Calculated properties

MnFe8Pt3Pd4 (P4mm); r²SCAN; average volume per atom: 14 Å^3/atom
Cd-La-Pt compound Cd₂LaPt (Cmcm); PBEsol; average volume per atom: 23 Å^3/atom
NbFe4Co (F-43m); PET-OMat-S (machine-learned potential); average volume per atom: 12 Å^3/atom
Nb-Mo compound Nb₂Mo₅ (C2/m), +1.5% isotropic strain within the (001) plane; PBEsol; average volume per atom: 16 Å^3/atom
Ta-W-Mo compound TaWMo₃ (Cm); PBEsol; average volume per atom: 16 Å^3/atom
wurtzite zinc(II) sulfide, +3% isotropic strain within the (112̄0) plane; CHGNet 0.3.0 (machine-learned potential); average volume per atom: 21 Å^3/atom [expt.: unstrained ZnS (P63mc): volume 19.81 Å³/atom (diffraction)]
La-Y-Pd-Pt compound La₂Y₃PdPt (P1̄); r²SCAN; average volume per atom: 29 Å^3/atom
VCoGe₂ (vanadium cobalt germanide) (P4/nmm), -0.5% isotropic strain within the (001) plane; SevenNet-l3i5 (machine-learned potential); average volume per atom: 14 Å^3/atom